At the DFT (r2SCAN) level, ScSF [P4₂/mmc, No. 131] shows a calculated density of 2.95 g/cm³, an E_hull (compound itself excluded from the hull) of 9 meV per atom and a cohesive energy (E_coh) of 5.72 eV per atom.

According to r2SCAN+rVV10, the (221) surface of InZnPdRh [F4̄3m, No. 216] has a surface formation energy of 1.72 J/m^2.

At the DFT (LDA) level, Pt₃Ru [R3̄m, No. 166] shows a calculated density of 19.87 g/cm³, an E_hull (compound itself excluded from the hull) of 31 meV per atom and a DOS at the Fermi level of 1.38 per eV per atom.

According to r2SCAN+rVV10, LiLuC₂N₄ [Pbcn, No. 60] has a volume per atom of 12.2 A^3/atom.

According to DFT (r2SCAN), Hf₆C₅O [C2/m, No. 12] has a net magnetic moment μ of 0.00 μ_B/atom.

According to RPBE, the (10-10) surface of Ti4SiN3 [P63/mmc] has a DFT (RPBE) adsorption energy for O* of -1.35 eV.

At the hybrid DFT (HSE06) level, Zr₂Hf₄BeCl₁₂ [P1̄, No. 2] shows a computed minimum direct energy gap of 1.71 eV.

At the r2SCAN+rVV10 level, the (010) surface of Cd₄Rb₃CsCl₁₂ [Pm, No. 6] shows a surface formation energy of 0.36 J/m^2.

According to DFT (r2SCAN), the (001) surface of TiScN₂ [I4₁/amd, No. 141] has a workfunction of 2.47 eV.

When HfO2 (monoclinic, P21/c) is measured, the smallest direct gap is 5.61 eV (powder, 300 K, diffuse reflectance). According to hybrid DFT (HSE06), c-HfO₂ has a computed minimum direct energy gap of 5.41 eV.

At the DFT (r2SCAN) level, the (101) surface of Zr₂KN₃ [I4/mmm, No. 139] (remark: may be polar) shows a surface formation energy of 1.47 J/m^2.

According to DFT-PBEsol, Zr₃GeO₈ [I4̄2m, No. 121] has a B_0 of 215 GPa.